## tetragonal CdMg (P4/mmm)
MACE-MPA-0 (machine-learned potential) results
average volume per atom: 21.7 Å3/atom
measured: CdMg (Pmma): volume = 21.31 Å³/atom (diffraction)